Calculations on GaP (Zn knock-on, strain −2%) with PBEsol with the dimer method yield an activation barrier for pair recombination of 0.324 eV.

With DFT-HSE06, we obtain for Ba11Cl4Te9 (R-3m, No. 166) a theoretical smallest direct gap of 2.96 eV.

With PBEsol, we obtain for Si:P (2 P added, 1 Si removed, geometry 374736) an E − E_start of 0.13 eV.

Calculations on the Zr3Si5 contact to 3 × 10²⁰ cm⁻³ doped Si with LDA yield a work per unit area to separate the interface into two free surfaces of 2.66 J m⁻², a Fermi level depth in the slab's bands of 0.11 eV, a log10 of ρ_c for the n-type contact of -9.46 Ω cm² and a log10 of the p-type specific contact resistance of -8.39 Ω cm².

Calculations on sodium lutetium telluride (NaLuTe2) (R-3m, No. 166) with an optimally tuned hybrid with spin-orbit coupling yield a theoretical bandgap energy of 2.1 eV.

With HSE06, with the vacuum from r2SCAN+rVV10, we obtain for FKOPb(001) surface (P4/nmm, No. 129) an ionisation potential at the HSE06 level of 5.17 eV and an electron affinity χ calculated with HSE06 of 1.23 eV.

With r2SCAN, averaged at 300 K, we obtain for BiCl2I (P-1, No. 2) a mean hole effective mass m_h* of 1.86 m_0.

With r2SCAN+rVV10, we obtain for BaSr2Pt3 (Cmcm) a volume of 28 Å^3/atom.

With r2SCAN+U with independent particles and HSE06's gap, at long wavelengths, we obtain for Ba2MnFeO6 (Amm2) (gap: HSE06, wavelength: 589, thickness: 500) a static refractive index in the independent-particle approximation of 2.53 and a static birefringence Δn (IPA) of 0.243.

With RPBE, we obtain for the (0001) surface of Cs2Pd2Pt (R-3m) an energy of oxygen adsorption with the revised Perdew–Burke–Ernzerhof (RPBE) functional of 1.19 eV.

With r2SCAN+rVV10, we obtain for Cs2IBr (P4/mmm) a net magnetic moment μ of 0.0 μ_B/atom.

Calculations on ThOTe (P4/nmm) with DFT-HSE06 yield a theoretical smallest direct gap of 0.89 eV. As measured, it has an optical gap of 1.45 eV (at an unstated temperature, by optical absorption, on a single crystal).

Calculations on praseodymium iridium germanide (PrIrGe2) (Immm, No. 71) with DFT-r2SCAN yield a formation enthalpy of -0.9 eV/atom.

Calculations on barium hafnium nitride (BaHfN2) (P4/nmm, No. 129) with DFT-r2SCAN yield a theoretical density of 7.97 g/cm³, an E_hull (compound itself excluded from the hull) of -115 meV atom⁻¹ and a cohesive energy (E_coh) of 6.07 eV/atom.

Calculations on GeLi2O3 (Cmc21, No. 36) with DFT-r2SCAN yield a formation enthalpy of -2.1 eV/atom.

Calculations on AgFSSr (Cmme, No. 67) with DFT-r2SCAN yield a net magnetic moment μ of 0.0 μ_B/atom.

With DFT-PBEsol, we obtain for titanium phosphide (TiP2) (I4/mcm, No. 140) a volume of 15 Å^3/atom.

With r2SCAN+rVV10, we obtain for intermetallic NaThPb4 (P4/mmm, No. 123) a net magnetic moment μ of 0.0 μ_B/atom.

With DFT-r2SCAN, we obtain for intermetallic Zr4Cu7Al4 (Pm, No. 6) a theoretical density of 6.38 g/cm³, an E_hull (compound itself excluded from the hull) of 78 meV atom⁻¹, a cohesive energy (E_coh) of 4.63 eV/atom and a D(E_F) of 0.41 per eV per atom.

With r2SCAN+rVV10, we obtain for intermetallic LiPt2Al(100) surface (Fm-3m, No. 225) a work function φ of 3.6 eV.

With DFT-r2SCAN, we obtain for magnesium aluminum carbide (MgAl3C3) (P63/mmc, No. 194) a volume of 11 Å^3/atom.

With DFT-r2SCAN, we obtain for potassium beryllium oxide (K2BeO2) (P21/c, No. 14) a volume of 16 Å^3/atom.

With DFT-r2SCAN, we obtain for BaHI (P4/nmm, No. 129) a net magnetic moment μ of 0.0 μ_B/atom.

With DFT-r2SCAN, we obtain for the (201) surface of BaHo2PdO5 (P4/mbm) a surface energy σ of 1.5 J m⁻².